Simulation summary

With MACE-MPA-0 (machine-learned potential), we obtain for Ta4Mo3 (I4/mmm) a volume of 17.0 Å³/atom.

Calculations on TaMoPd2 (Cmmm) with PBEsol yield a volume of 15.2 Å³/atom.

With PET-MAD-S 1.6 (machine-learned potential), we obtain for Sc2InAlN4 (R-3m) (-1% uniaxial strain along [0001]) a volume of 10.8 Å³/atom.

With HSE06, we obtain for L21 Fe2MnGa (Fm-3m) (remark: not the ground state; doubtful) a volume of 14.2 Å³/atom.

With r2SCAN, we obtain for BaAg2HfSe4 (I222) a volume of 28.5 Å³/atom.

Calculations on ReMoSSe3 (P3m1) with r2SCAN+D3(BJ) yield a volume of 19.5 Å³/atom.

With MACE-MPA-0 (machine-learned potential), we obtain for Li2GeS3 (lithium metathiogermanate) (Cc) a volume of 20.8 Å³/atom.

With SevenNet-0 (machine-learned potential), we obtain for RbCsAuBi (Ama2) a volume of 43.5 Å³/atom.

With SevenNet-0 (machine-learned potential), we obtain for Sb2ZrO5 (Cmc21) a volume of 15.9 Å³/atom.

With PET-OMat-S (machine-learned potential), we obtain for Cs5CuAs2 (R-3m) a volume of 40.6 Å³/atom.

Calculations on InSc2N3 (I-4m2) with LDA yield a volume of 14.3 Å³/atom.

Calculations on Zr2Ga (I4/mcm) with LDA yield a volume of 19.2 Å³/atom. Measurements on Zr2Ga (I4/mcm) find a volume of 20.39 Å³/atom (diffraction).

With GAM, we obtain for In3SbP3As (Amm2) (remark: doubtful: it relaxed to a cell whose proportions differ from the given one's by over 8%) a volume of 28.0 Å³/atom.

Calculations on LiTaTe2 (P6_3/mmc) with PBEsol yield a volume of 21.9 Å³/atom.

With r2SCAN+rVV10, we obtain for Z-phase TaCrN (P4/nmm) a volume of 11.0 Å³/atom.

Calculations on Ti2Sn3S4Se6 (P3m1) with rVV10 yield a volume of 24.1 Å³/atom.

With PBE0, we obtain for Na2Ni3Se4 (Fmmm) a volume of 20.7 Å³/atom.

Calculations on Hg4S3Se (I4/mmm) with r2SCAN+SOC yield a volume of 21.5 Å³/atom.

With r2SCAN, we obtain for SnSiO4 (Cmmm) (-1.5% biaxial strain in the (001) plane) a volume of 9.7 Å³/atom.

Calculations on ZnTe (F-43m) (+0.8% uniaxial strain along [111]) with PBEsol yield a volume of 28.1 Å³/atom. In the lab, unstrained ZnTe (F-43m) shows a volume of 28.22 Å³/atom (diffraction).

Calculations on LuRhF6 (R-3) with HSE06 yield a volume of 16.0 Å³/atom.

Calculations on Au4Si (Im-3m) with LDA yield a volume of 18.7 Å³/atom.

Calculations on TiCuAu (I4mm) with r2SCAN yield a volume of 15.2 Å³/atom.

With r2SCAN, we obtain for As2Te5 (Fdd2) (remark: doubtful: it relaxed to a cell whose proportions differ from the given one's by over 8%) a volume of 43.6 Å³/atom.